DFT results

## Cs6Cr2O5 [Cm]
WC results
net moment: 0.3 μB per atom

## Ga2AsBi [R3m], at the lattice parameters of Ga2AsSb
DFT-PBEsol results
density of states within about 0.2 eV of the Fermi level: 0.098 states/eV per atom

## CaFCl [P63/mmc], biaxially strained by +2% in the (11-20) plane
DFT-PBE results
volume: 19 Å³ per atom
lab value: unstrained CaFCl (P4/nmm): volume 17.23 Å³/atom (diffraction)

## ordered In1.5Al0.5O3 [R3], biaxially strained by +1.5% in the (11-20) plane
DFT (r2SCAN) results
lattice constant c: 14.29 Å
density: 6.598 g/cm³
mean distance to the nearest neighbour: 2.001 Å
shortest distance from In to its first shell of neighbours: 2.107 Å
longest distance from In to its first shell of neighbours: 2.318 Å
strain normal to the (11-20) plane: -1.226 %

## GeMoTe3, 2D sheet
DFT-PBEsol results
ionization potential: 4.6 eV

## ordered Zn0.5Hg0.5Te [P-4m2], biaxially strained by +0.5% in the (001) plane
DFT (LDA) results
volume: 31 Å³ per atom

## AlAsO4 (aluminium arsenate) [I-4]
DFT-PBE results
density: 2.693 g/cm³
mean distance to the nearest neighbour: 1.715 Å
lattice constant a: 5.177 Å
lattice constant c: 7.634 Å
mean distance from the As site to its 4 nearest neighbours: 1.706 Å
lab value: AlAsO4 (P3121): density 3.25 g/cm³

## TaNbMoSi6 [P2221], ordered, space group P2221, 100% unlike pairs
DFT-PBEsol results
volume: 14 Å³ per atom

## Ta3NbC4 [I4/mmm], -0.75% uniaxial strain along [100]
PET-MAD-S 1.6 (machine-learned potential) results
energy relative to the unstrained cell: 1.261 meV/atom
uniaxial stress, positive in tension: -4.727 GPa

## t-hafnium dioxide, uniaxial strain ε = -1.2% along [001]
MACE-MPA-0+D3(BJ) (machine-learned potential) results
volume: 11 Å³ per atom
lab value: unstrained HfO2 (P21/c): volume 11.53 Å³/atom (diffraction)

## ScCd2VO6 [P4/mmm]
DFT-PBEsol results
energy of formation: -1.9 eV per atom

## bcc elemental iron [Im-3m]
DFT-PBE results
density of states within about 0.2 eV of the Fermi level: 0.936 states/eV per atom
mean Fermi velocity: 4.211 10⁵ m/s
spin polarisation near the Fermi level: 44.73 %
largest spin moment on one atom: 2.113 μB
lab value: ordered moment 2.2 μB (bcc, for Fe, 0 K, neutron diffraction)

## CsHgSb [P63/mmc]
DFT-PBEsol results
bulk modulus: 24 GPa

## MnFeCo3Ni3 [R-3m], biaxially strained by +0.75% in the (0001) plane
MACE-MPA-0 (machine-learned potential) results
energy relative to the unstrained cell: 1.517 meV/atom
mean in-plane stress, positive in tension: 2.821 GPa

## ZnFeNiO4 [Imma]
DFT-PBE results
longest distance from Ni to its first shell of neighbours: 2.094 Å

## Co3NiSi8 [C2/m], uniaxial strain ε = +2% along [100]
DFT (LDA) results
density of states within about 0.4 eV of the Fermi level: 0.291 states/eV per atom

## TaVCN [Pmm2]
DFT (r2SCAN) results
lattice constant a: 2.767 Å
lattice constant b: 2.909 Å
lattice constant c: 9.963 Å
density: 10.68 g/cm³
mean distance to the nearest neighbour: 2.148 Å
shortest distance from Ta to its first shell of neighbours: 2.184 Å

## TaWN2 [Pmm2]
DFT-PBE results
lattice constant a: 2.890 Å
lattice constant b: 2.912 Å
lattice constant c: 5.042 Å
density: 15.37 g/cm³
mean distance to the nearest neighbour: 2.214 Å
shortest distance from W to its first shell of neighbours: 2.209 Å

## ordered Hf0.5Zr0.5Cl4 [P2], biaxially strained by +2% in the (100) plane
HSE06@PBE results
calculated smallest direct gap: 5.255 eV

## hexagonal indium(III) nitride, biaxially strained by +2% in the (0001) plane
DFT-PBEsol results
energy relative to the unstrained cell: 9.003 meV/atom
mean in-plane stress, positive in tension: 4.686 GPa

## ordered Zr0.25Ti0.75O2 [P2], uniaxial strain ε = -0.8% along [001]
DFT (r2SCAN) results
lattice constant a: 4.686 Å
lattice constant b: 5.569 Å
lattice constant c: 4.938 Å
density: 4.676 g/cm³
mean distance to the nearest neighbour: 1.888 Å
shortest distance from O to its first shell of neighbours: 1.860 Å

## Si5C3Ge2 [I-4m2], +3% biaxial strain in the (001) plane
SevenNet-0 (machine-learned potential) results
remark: doubtful: it relaxed to a cell whose proportions differ from the given one's by over 8%
volume: 14 Å³ per atom

## WAlN2 [P3m1]
DFT-PBE results
volume: 10 Å³ per atom

## HfTi4Nb2N7 [R3m]
DFT-PBEsol results
density of states within about 0.4 eV of the Fermi level: 0.411 states/eV per atom